- Ti6Ni7Ga16 (space group Fm-3m, cubic): DFT (PBE) maximum local spin moment 0.000 μ_B
- Mn2SeTe (space group Cm): AM05 maximum local spin moment 4.292 μ_B
- K2CdCrF7 (space group Imma): PBE+U maximum local spin moment 2.920 μ_B
- layered Li2MnO3, +1.6% uniaxial strain along [010], other dimensions held: PBE+U maximum local spin moment 2.932 μ_B; vs experiment: unstrained Li2MnO3 (C2/m): ordered moment 2.296 μB (single crystal, for Mn, 10 K, single-crystal neutron diffraction)
- SrMnInF7 (space group C2/c, monoclinic): r2SCAN meta-GGA maximum local spin moment 4.600 μ_B
- Mn3Sn (space group P63/mmc), +1.6% biaxial strain in the (0001) plane: DFT (PBEsol) maximum local spin moment 1.624 μ_B, strain energy per atom 7.132 meV atom⁻¹, average in-plane normal stress (+ tensile, − compressive) 5.066 GPa; vs experiment: unstrained Mn3Sn (P63/mmc): ordered moment 3 μB (for Mn, by neutron diffraction)
- Gd6Cd8Zn15 (space group Fm-3m): PBE+U maximum local spin moment 6.970 μ_B
- WCrO6 (space group P4/mmm): r2SCAN meta-GGA (remark: doubtful) maximum local spin moment 0.525 μ_B
- Rb2K4Mn2O5 (space group P42/mnm): PBE+U maximum local spin moment 4.400 μ_B
- RbFeV2O7 (space group P2/c, monoclinic): PBE+U maximum local spin moment 4.280 μ_B
- BiFe2SbO6 (space group Cm, monoclinic): PW91 maximum local spin moment 3.842 μ_B
- Ca3ScFeO6 (space group R-3c): PBE+U maximum local spin moment 4.220 μ_B
- spinel manganese dioxide: DFT (PBEsol) maximum local spin moment 2.760 μ_B; vs experiment: MnO2 (rutile, P42/mnm): ordered moment 2.34 μB (for Mn, neutron scattering)
- Zr2VRu3Si3 (space group Amm2, orthorhombic), +3% uniaxial strain along [001]: DFT (PBEsol) (remark: doubtful) maximum local spin moment 0.003 μ_B
- Sr3CrTaO7 (space group I4mm, tetragonal): PBE+U maximum local spin moment 2.870 μ_B
- pyrophanite (manganese titanate) (space group R-3, rhombohedral), -4.5% biaxial strain in the (0001) plane, other dimensions held: AM05 maximum local spin moment 4.028 μ_B; vs experiment: unstrained MnTiO3 (R-3): ordered moment 4.529 μB (for Mn, 5 K, neutron powder diffraction)
- EuRh6Si4 (space group P-6m2, hexagonal): PBE+U maximum local spin moment 6.670 μ_B
- VS2 (vanadium disulfide), atomically thin sheet, +2% biaxial strain in its plane: PBE+U maximum local spin moment 1.126 μ_B
- MnZnS2 (space group Cm, monoclinic), -1.5% biaxial strain in the (010) plane: DFT (PBEsol) maximum local spin moment 3.957 μ_B, strain energy per atom 3.169 meV atom⁻¹, average in-plane normal stress (+ tensile, − compressive) -1.668 GPa
- Ba2FeO3 (space group C2/c): r2SCAN meta-GGA maximum local spin moment 3.430 μ_B
- Cu3FeNi2O6 (space group C2/m): PBE+U maximum local spin moment 4.210 μ_B
- L11 NiCu (space group R-3m, rhombohedral), -3.6% biaxial strain in the (0001) plane, other dimensions held: DFT-LDA (remark: doubtful) maximum local spin moment 0.000 μ_B
- K2MnV4O13 (space group I4mm): r2SCAN meta-GGA maximum local spin moment 2.500 μ_B
- Sc5FeSb9 (space group P4/n): DFT (PBE) maximum local spin moment 2.130 μ_B